Simulation summary

* MgTi3N (space group Pm-3m): r²SCAN density 4.14 g/cm³, energy above competing phases 97 meV/atom, cohesive energy 4.89 eV/atom, states at Fermi level 0.59 per eV per atom
* wolframite NiO$_4$W: the RPA on the spins' coupling (on r²SCAN+U's orbitals) lead of parallel spins by the RPA -7 meV per magnetic atom
* Ruddlesden-Popper Mn$_2$O$_7$Sr$_3$: PBEsol+DMFT at 600 K magnetic ions' share of the states at the poorer edge of the gap by DMFT, taken as 0 if there is no gap or a wide band sets it 59 %, mean lasting moment of the Mn atoms by DMFT 2.93 μB
* AlMn$_4$V$_3$ (space group Pmmm, No. 47), spin-unpolarized: r²SCAN bulk modulus 241 GPa
* H$_6$HfNi$_2$Ti (space group Amm2, No. 38): the RPA on formation and cohesion (on r²SCAN's orbitals) (remark: from hcp Ti) formation energy by the RPA -0.28 eV per atom
* Ga$_2$Pd (space group Fm$\bar{3}$m, No. 225), (111) face: r²SCAN surface energy 0.95 J/m2
* Ba$_2$Cr$_2$O$_{13}$Ti$_4$ (space group C2/m, No. 12): r²SCAN+U energy of formation -3.15 eV/atom
* NTaTi (space group P3m1, No. 156), double counting: fixed, bands: pbesol, kelvin: 600: PBEsol+DMFT at 600 K with a fixed double counting magnetic ions' share of the states at the poorer edge of the gap by DMFT, taken as 0 if there is no gap or a wide band sets it 0.00 %
* beta-Ga$_2$Se$_3$ (space group Cc, No. 9): HSE volume 25.5 Å³/atom; vs measured: volume 24.56 Å³/atom (diffraction)
* BCoFe (space group Ima2, No. 46), (233) face: r²SCAN surface energy 2.77 J/m2
* α-O$_7$P$_2$Sn$_2$: r²SCAN bulk modulus 26 GPa
* Co$_2$FeSi (space group Fm$\bar{3}$m, No. 225): PBEsol+DMFT at 600 K with a fixed double counting, paramagnetic paramagnet's gap by DMFT 0.0 eV, largest instantaneous local moment along one axis by DMFT 2.72 μB, paramagnet's largest lasting local moment along one axis by DMFT 2.51 μB
* Mg2FePtO6 (space group R3): HSE calculated least direct gap 1.36 eV, density 6.38 g/cm³, energy above competing phases 124 meV/atom
* CTi$_3$ (space group Immm, No. 71): r²SCAN net moment 0.00 μB/atom
* Se$_6$Sn$_5$ (space group C2/m, No. 12): r²SCAN+rVV10 volume 27.0 Å³/atom
* SrAu3Ge (space group P4/nmm), (001) surface: r²SCAN surface energy 0.79 J/m2